formula & symmetry & method & volume [A^3/atom] & lab value \\
\hline
GaB$_3$P$_2$Sb$_2$ & Cmm2 & DFT-PBEsol & 17 & - \\
ZnTe (zinc telluride) & - & PET-OMat-S+D3(BJ) (machine-learned potential) & 28 & volume = 28.22 Å³/atom (diffraction) \\
Sn$_2$F$_3$I & Cmcm & PET-MAD-S 1.6 (machine-learned potential) & 23 & volume = 22.97 Å³/atom (diffraction) \\
KAuO$_2$ (potassium gold oxide) & C2/m & DFT-PBEsol & 16 & KAuO2 (Pmmm): volume = 15.75 Å³/atom (diffraction) \\
Ca$_3$Al$_2$GaSi$_2$NbO$_{14}$ & C2 & DFT-PBEsol & 12 & - \\
Au3GeS4 & I-42m & rev-vdW-DF2 & 22 & - \\
intermetallic Mg$_2$RhAl$_3$ & R$\bar{3}$m & vdW-DF3-opt2 & 17 & - \\
AlSiP & Cm & r2SCAN+D3(BJ) & 20 & - \\